Simulation summary

Compound, Space group, System, lab value, Functional, Remark, Result
trigonal Ga₂GeNi₉, P-3m1, -, -, PBEsol+SOC, doubtful: it includes the strain energy of another functional's geometry, mixing energy relative to Ni₃Ge and Ni₃Ga in the Pm-3m structure 1.165 meV atom⁻¹
tetragonal GeInRu₃Si, I4/mmm, -, -, r2SCAN, without LO-TO splitting, top zone-centre optical mode 343 cm-1
tetragonal Ta₅V, P4/mmm, -, -, HSE06, -, lowest zone-centre optic mode frequency (negative when imaginary) 48.51 cm-1
NbIr2Ga, I4/mmm, -, -, PBEsol+DMFT, -, theoretical VBM–CBM gap 0.00 eV
tetragonal AcBrS, P4/nmm, [001] axis strained uniaxially by -1.2%, -, PBEsol, -, cell volume per atom 30.5 Å^3/atom
tetragonal As₂CuO₂Y₂Zn, P-4m2, (110) plane strained biaxially by +0.8%, -, MACE-MPA-0 (machine-learned potential), -, energy relative to the unstrained structure 1.012 meV atom⁻¹; mean biaxial stress (tension positive) 1.203 GPa
rhombohedral BiBr₆KNa₂, R3, "+1.6% (0001) biaxial strain, out-of-plane dimension fixed", -, r2SCAN, without LO-TO splitting, top zone-centre optical mode 160 cm-1
tetragonal ScZr₂, I4/mmm, -, -, WC, -, theoretical VBM–CBM gap 0.00 eV
Na2InAlSe2S2, C2, -, -, PBEsol, -, longitudinal wave velocity of the polycrystalline aggregate 3.469 km s⁻¹; aggregate shear-wave velocity V_S 1.674 km s⁻¹; Debye temperature from elastic constants 189.7 K
tetragonal AgInTe₂, P-4m2, -, -, revTPSS, -, relative total energy (I-42d phase taken as zero) 10.08 meV atom⁻¹
CaZn3S2Se2, R3m, -, -, HSE06, -, lowest zone-centre optic mode frequency (negative when imaginary) 20.20 cm-1
rhombohedral Hg₆MgSe₆Te, R3m, -, -, PET-OMat-S+D3(BJ) (machine-learned potential), -, enthalpy of formation -0.25 eV/atom
orthorhombic ordered In₀.₇₅Al₀.₂₅P₀.₅Sb₀.₅, Cmm2, -, -, AK13, -, m_e* 0.12 m0
Cs2Na2Mg4AsP3, I4mm, -, -, LDA, -, enthalpy of formation -0.69 eV/atom
tetragonal MgPd₂Pt, P4/mmm, -, -, vdW-DF3-opt2, -, density of electronic states g(E) within roughly 0.2 eV on either side of the Fermi level 0.948 states/eV per atom; Fermi velocity averaged over the Fermi surface 3.477 10⁵ m/s
monoclinic BrKO₂Se, P2₁/m, -, -, HSE06, -, m_e* 0.55 m0
tetragonal HfP₂, P4/nmm, -, -, PBEsol, -, theoretical VBM–CBM gap 0.00 eV
rhombohedral ordered W₀.₅Mo₀.₅O₃, R3m, [0001] axis strained uniaxially by +1%, -, HSE06, -, lowest zone-centre optic mode frequency (negative when imaginary) 28.97 cm-1
orthorhombic In₃La₄Ni, Pmm2, -, -, r2SCAN, -, cell volume per atom 30.4 Å^3/atom
VAg3, Pm-3m, -, -, SevenNet-l3i5 (machine-learned potential), -, G_VRH 33.06 GPa; Young's modulus E in the Hill approximation 88.58 GPa; c11 115.8 GPa; c12 80.37 GPa; c44 50.14 GPa; polycrystalline Poisson's ratio ν (Hill average) 0.340
orthorhombic CoMo₃, Immm, -, -, HISS, -, theoretical VBM–CBM gap 0.00 eV
CuI, C2/m, -, CuI (F-43m): band gap = 2.95 eV, HSE06+D3(BJ), -, theoretical VBM–CBM gap 2.96 eV
cubic HfIrMgTl, F-43m, at the lattice parameters of MgHfIrAl, -, r2SCAN, -, ε_s 27.5
orthorhombic AsGeSe, Pnna, [010] axis strained uniaxially by +0.75%, -, r2SCAN+D3(BJ), -, lowest zone-centre optic mode frequency (negative when imaginary) 24.50 cm-1